DFT results

| Crystal | Space group | Case | expt. | Functional | Remark | Mean atomic volume [Å3/atom] |
|---|---|---|---|---|---|---|
| trigonal Y₂Pt₄InGa | P3̄m1 | - | - | r²SCAN | - | 19.5 |
| cubic ScAgIn₂ | Fm3̄m | - | - | r²SCAN | - | 21.2 |
| ZnTaVO6 | Cm | - | - | MACE-MPA-0 (machine-learned potential) | - | 12.2 |
| rhombohedral Ti₂VMo₂ | R3̄m | at 6 GPa | - | PET-OMAD-S (machine-learned potential) | - | 14.4 |
| tetragonal Nb₇Ge | I4/mmm | - | - | PBEsol | - | 17.2 |
| tetragonal PICl₆ | P4̄2₁m | at 8 GPa | - | HSE06+D3 | - | 22.7 |
| AlH3 | R-3c | at 20 GPa | AlH3 (Pnnm) at ambient pressure: volume = 9.52 Å³/atom (293 K, diffraction) | PBEsol | - | 6.1 |
| LuNiIn2 | Cmcm | -1.2% biaxial strain in the (001) plane | - | r²SCAN | - | 19.7 |
| monoclinic ZrW₂MoSe₃S₅ | Pm | +1% uniaxial strain along [100] | - | GFN1-xTB (tight binding) | doubtful: it relaxed to a cell whose proportions differ from the given one's by over 8% | 19.0 |
| cubic spinel Ge₂SiN₄ | - | -2.25% biaxial strain in the (001) plane | - | PBEsol | - | 9.1 |
| alpha-SrSiO₃ | C2/c | +1.2% uniaxial strain along [010] | unstrained SrSiO3 (C2/c): volume = 14.92 Å³/atom (293 K, diffraction) | r²SCAN | - | 15.0 |
| wurtzite-stannite Cu2ZnGeS4 | Pmn21 | - | - | PET-OMAD-S (machine-learned potential) | - | 18.2 |
| LiNbO3-type ZnGeO₃ | - | -0.8% biaxial strain in the (11-20) plane | - | r²SCAN | - | 9.4 |
| hexagonal Zr₂Nb₃Fe | P6₃/mmc | - | - | PBE | - | 18.9 |
| rhombohedral CoSc₂O | R3̄m | - | - | HSEsol | - | 13.1 |
| Ti₂AlC MAX phase | - | +4.5% biaxial strain in the (10-10) plane | - | r²SCAN | - | 14.9 |